DFT results

crystal; space group; case; theory; remark; result; measured
Mo2Cr3Ge3C; P63/mcm; -; DFT (PBE); -; volume 13.4 Å³ per atom; -
GaAlP2 (gallium aluminum phosphide); P3m1; +1.5% uniaxial strain along [11-20]; PBE+D3; -; volume 20.9 Å³ per atom; -
AlB2-type MgB2; P6/mmm; -; DFT (PBE); -; "density of states within about 0.2 eV of the Fermi level 0.234 states/eV per atom; mean Fermi velocity 8.316 10⁵ m/s; Drude plasma energy (mean over directions) 7.013 eV; Drude plasma energy (in the basal plane) 7.165 eV; Drude plasma energy (along c) 6.699 eV; resistivity times mean free path, ρλ (mean over directions) 9.141 10⁻¹⁶ Ω m²"; plasma energy 6.3 eV (in the basal plane, 295 K, ellipsometry and reflectivity), plasma energy 6.3 eV (roughly, along c, from the spectral weight below 1.7 eV, at room temperature, by ellipsometry and reflectivity, on a single crystal)
Pb3Ti2SnO9; P4/mmm; -; MACE-MPA-0 (machine-learned potential); without LO-TO splitting; top optical phonon 743 cm⁻¹; -
VNb2TaO8 (vanadium niobium tantalum oxide); P2/m; -1% uniaxial strain along [100]; MACE-MPA-0 (machine-learned potential); -; "energy relative to the unstrained cell 0.369 meV/atom; uniaxial stress, positive in tension -0.952 GPa"; -
MoWS4 (molybdenum tungsten sulfide); P-6m2; +2% biaxial strain in the (0001) plane, other dimensions held; DFT (LDA); -; calculated band gap 0.59 eV; unstrained MoWS4 (alloy, P63/mmc): band gap 1.4 eV (photoluminescence at ambient conditions)
In2PSb; R3m; -; MACE-MPA-0 (machine-learned potential); -; elastic constant C44 15.98 GPa; -
KLiS2 (potassium lithium sulfide); P63/mmc; -; DFT (PBEsol); -; hole mass (harmonic mean over directions) 0.983 m_e; -
TaWGe2Si2; Amm2; -; DFT (PBE); -; density of states within about 0.2 eV of the Fermi level 0.257 states/eV per atom; -
FeTiSbO6; P42nm; -; PBE+U; -; net moment 0.00 μB per atom; -
BaCu2O2 (barium copper oxide); I41/amd; -; LDA+U; -; mean electron mass 0.35 electron masses; -
Cd3STe2; I-4m2; +2% biaxial strain in the (100) plane, other dimensions held; DFT (PBE); -; "mean distance to the nearest neighbour 2.760 Å; shortest distance from S to its first shell of neighbours 2.653 Å; longest distance from S to its first shell of neighbours 2.672 Å"; -